Computed values

TiCoSn (P-62m) | DFT-r2SCAN | atomic volume 15.7 Å3/atom [observed: TiCoSn (F-43m): volume = 18.08 Å³/atom (diffraction)]
alpha-quartz germanium dioxide, -2% uniaxial strain along [0001] | DFT-r2SCAN | atomic volume 13.5 Å3/atom [observed: unstrained GeO2 (P3121): volume = 13.54 Å³/atom (298 K, diffraction)]
In2Al3As4Sb (Imm2) | DFT-r2SCAN | atomic volume 26.3 Å3/atom
4H-germanium | DFT-r2SCAN | atomic volume 22.8 Å3/atom [observed: Ge (Fd-3m): volume = 22.64 Å³/atom (298 K, diffraction)]